Calculated properties

A (100)-oriented surface of tetragonal MnFeCo intermetallic (space group I4mm, tetragonal) (5.6 Å slab) was studied in PBEsol, where its magnetization M equals 2.31 μ_B/atom.

tetragonal YMnSi (yttrium manganese silicide) (space group P4/nmm, tetragonal) was studied in r2SCAN, where its magnetization M equals 0.65 μ_B/atom.

Within PBEsol, the (111) L12 Co3Al surface (6.1 Å slab) is found to have a magnetization M of 1.09 μ_B/atom.

A (001) thin film of Mo2Fe intermetallic (t_film ≈ 13 Å, surface ∥ parent {110}_cubic) was studied in PBEsol, where its magnetization M equals 0.72 μ_B/atom.

Within PBEsol, the (100) surface of CoNiCu (space group Imm2) (3.7 Å film) is found to have a magnetization M of 0.86 μ_B/atom.

monoclinic CoTaNbO6 (cobalt tantalum niobium oxide) (space group Cm, monoclinic) was studied in PBEsol, where its magnetization M equals 0.33 μ_B/atom.

A (0001)-oriented surface of rhombohedral Fe2O3 (iron(III) oxide) (space group R-3c, rhombohedral) (8.9 Å slab) was studied in HSEsol, where its magnetization M equals 1.20 μ_B/atom.

NiIn2O4 spinel was studied in PBE, where its magnetization M equals 0.29 μ_B/atom.

Within revPBE, a (111)-oriented surface of cubic Ni (nickel) (space group Fm-3m, cubic) (7.9 Å slab) is found to have a magnetization M of 0.64 μ_B/atom.

Within r2SCAN, a (010) film of HfVO4 (about 13 Å thick ({110} on the underlying tetragonal axes), with S for the outermost O) is found to have a magnetization M of 0.17 μ_B/atom.

Within PBE, a (001) film of CrB (about 7 Å thick, with Fe for the outermost Cr) is found to have a magnetization M of 0.38 μ_B/atom.

tetragonal Cs2MnH5F (space group I4mm, tetragonal) was studied in revPBE, where its magnetization M equals 0.33 μ_B/atom.

trigonal CoI2 (cobalt iodide) (space group P-3m1, trigonal) was studied in LDA, where its magnetization M equals 0.34 μ_B/atom.

A (110)-oriented surface of tetragonal CoNiAl2 intermetallic (space group P4/mmm, tetragonal) (6.1 Å slab) was studied in LDA, where its magnetization M equals 0.01 μ_B/atom.

Within PBE, orthorhombic MnFe2Co intermetallic (space group Imma, orthorhombic) is found to have a magnetization M of 2.00 μ_B/atom.

orthorhombic MnFeCoNi intermetallic (space group Pmm2, orthorhombic) was studied in PBEsol, where its magnetization M equals 0.91 μ_B/atom. In the lab, MnFeCoNi (fcc, Fm-3m) shows a saturation moment per atom of 0.19 μB (as-cast, not at 0 K).

Within LDA, the (100) rutile vanadium dioxide surface (4.5 Å slab) is found to have a magnetization M of 0.33 μ_B/atom.

Within PBE, B20 chromium monosilicide is found to have a magnetization M of 0.21 μ_B/atom.

Within optB86b-vdW, monoclinic Co2CuAl intermetallic (space group C2/c, monoclinic) is found to have a magnetization M of 0.48 μ_B/atom.

Within LDA, a (100)-oriented surface of orthorhombic RhCo intermetallic (space group Pmmn, orthorhombic) (7.8 Å slab) is found to have a magnetization M of 0.93 μ_B/atom.

Within PBEsol, a (001)-oriented surface of monoclinic CoAl (cobalt aluminide) (space group C2/m, monoclinic) (11.6 Å slab) is found to have a magnetization M of 0.19 μ_B/atom.

cubic GdPt3 intermetallic (space group Pm-3m, cubic) was studied in PBE, where its magnetization M equals 1.76 μ_B/atom.

A 2D sheet of CrCoS2Br2 was studied in PBE, where its magnetization M equals 0.50 μ_B/atom.

Within PBE, orthorhombic LaMnSi2 (lanthanum manganese silicide) (space group Cmcm, orthorhombic) is found to have a magnetization M of 0.48 μ_B/atom. In the lab, it shows a saturation moment per atom of 0.45 μB (powder, 4.2 K, magnetisation extrapolated to infinite field).